DFT results

Measurements on unstrained SrTiO3 (perovskite, I4/mcm) find a band gap of 3.26 eV (single crystal, 3 K, optical absorption).
Task: estimate the HSE06+D3(BJ)-ATM result for tetragonal strontium titanate (uniaxial strain ∥ [001]: +2%).
Answer: calculated Eg (direct) 3.501 eV